Simulation summary

- cubic yttrium trihydride [#225]: r²SCAN magnetization M 0.00 μB/atom
- CaNiH3 [Pm-3m]: r²SCAN r2SCAN electron-phonon resistivity at room temperature in the lowest-resistivity direction 2.64 μΩ-cm
- tetragonal Br2SeZn2 [#115]: HSE06+D3 formation enthalpy -0.93 eV atom⁻¹
- hexagonal MgNiSiZn [#186]: r²SCAN r2SCAN square-wire resistivity ρ (w = 8 nm, T = 300 K) 20.4 μΩ-cm
- irarsite (IrAsS) [P213]: r2SCAN, static, by perturbation theory powder average of the second-order non-linear coefficient d at zero frequency 2.16 pm/V, largest static nonlinear optical coefficient d for parallel polarisations 2.95 pm/V
- hexagonal C3N3RhSr3 [#176], temperature: 300: Boltzmann equation in r2SCAN mean κ_lat at room temperature obtained by solving the phonon Boltzmann equation with r2SCAN force constants 1.73 W m-1 K-1
- ScZnSi [P-6m2]: r2SCAN+rVV10, for the best-conducting or the mean polarisation photon energy for an interband contribution of 1 to the imaginary permittivity (light polarized along the best-conducting direction or polarization-averaged) 0.43 eV, lowest plasmon energy (best-conducting or mean polarization) 15.41 eV
- Ba2GaAlGe2 [P-6m2]: r2SCAN+rVV10 formation enthalpy -0.62 eV atom⁻¹
- YbAgAs [P-62m]: r²SCAN magnetization M 0.00 μB/atom
- tetragonal RuSbTcTi [#129]: r2SCAN+rVV10 density ρ 10.00 g/cm^3, E_coh 5.79 eV atom⁻¹, density of states at the Fermi energy 0.038 per eV per atom
- perovskite N3TaTh: r²SCAN density ρ 11.42 g/cm^3, decomposition energy (negative if stable) 227 meV/atom, E_coh 7.14 eV atom⁻¹
- cubic LiMgPdSb [#216]: r²SCAN density ρ 6.27 g/cm^3, E_coh 3.09 eV atom⁻¹, density of states at the Fermi energy 0.097 per eV per atom
- tetragonal Al3Li7Ti2 [#99]: r²SCAN (remark: the magnetic order is undecided) magnetization M 0.14 μB/atom
- monoclinic InO6TaTi [#7]: perturbation theory (r2SCAN) ion-clamped dielectric constant passed to AMSET 5.0
- NaBaCoH6 [P63mc]: r²SCAN density ρ 3.66 g/cm^3, decomposition energy (negative if stable) 20 meV/atom, E_coh 2.86 eV atom⁻¹
- cubic Cl6Ga2Pd [#225]: r2SCAN+rVV10 electron density-of-states effective mass 1.12 m₀, smallest principal value of the conduction-band effective mass tensor 0.57 m₀, effective electron mass mn* in the direction of largest mass 0.57 m₀, energy separation to the next conduction band at the CBM 1.19 eV, DOS effective mass md* for holes 10.69 m₀, mh* along the lightest direction 2.11 m₀
- hexagonal CaCuGe [#187]: r²SCAN magnetization M 0.00 μB/atom
- AlB2-type calcium disilicide: r²SCAN magnetization M 0.00 μB/atom
- TbAl4 [Imma]: r²SCAN formation enthalpy -0.38 eV atom⁻¹
- HfTi2S6 [C2/m]: r2SCAN with spin-orbit coupling r2SCAN spin splitting at the valence band maximum 0.000 meV, Rashba spin-orbit coupling strength at the top of the valence band in r2SCAN 0.00 eV Å, r²SCAN spin-splitting energy ΔE at the CBM 0.000 meV, CBM Rashba splitting parameter calculated with r²SCAN 0.00 eV Å, valley splitting energy at the top of the valence band with the r2SCAN meta-GGA 0.000 meV
- monoclinic LiNpO5Si [#9]: r²SCAN formation enthalpy -2.98 eV atom⁻¹
- orthorhombic Al3As2Ge5Si2 [#25]: r²SCAN formation enthalpy -0.17 eV atom⁻¹
- tetragonal AlNa2Si [#129]: phonons alone in PBEsol, at 300 K electron mean free path at room temperature 27.0 nm
- orthorhombic Ge3Lu [#63]: r2SCAN+rVV10 magnetization M 0.00 μB/atom
- tetragonal F4SW [#107]: HSE06 computed band-gap energy 4.66 eV
- trigonal IrPd3Te4 [#164]: r²SCAN formation enthalpy -0.27 eV atom⁻¹
- defect stannite cadmium indium telluride: r2SCAN+rVV10 with independent particles and r2SCAN+rVV10's gap, where absorption reaches 1 per μm photon energy at which the absorption coefficient reaches 1 μm⁻¹ 1.17 eV
- YScSe2 [R-3m]: r²SCAN density ρ 5.48 g/cm^3, decomposition energy (negative if stable) 25 meV/atom, E_coh 5.20 eV atom⁻¹, density of states at the Fermi energy 0.55 per eV per atom
- hexagonal zinc telluride [#186]: HSE06 computed minimum direct band gap 2.18 eV, density ρ 5.51 g/cm^3, decomposition energy (negative if stable) 5 meV/atom [measured: ZnTe (P63mc): band gap = 2.3 eV (nanostructure, micro-photoluminescence of single nanowires at room temperature); ZnTe (zincblende, F-43m): density = 5.636 g/cm³]
- Na3OCl [Pm-3m]: r2SCAN+rVV10 magnetization M 0.00 μB/atom
- tetragonal BaBe2N2 [#140]: r²SCAN electron density-of-states effective mass 0.78 m₀, smallest principal value of the conduction-band effective mass tensor 0.37 m₀, effective electron mass mn* in the direction of largest mass 0.56 m₀, energy separation to the next conduction band at the CBM 1.77 eV, DOS effective mass md* for holes 8.45 m₀, mh* along the lightest direction 1.51 m₀
- cubic Ca3NSb [#221]: r²SCAN magnetization M 0.00 μB/atom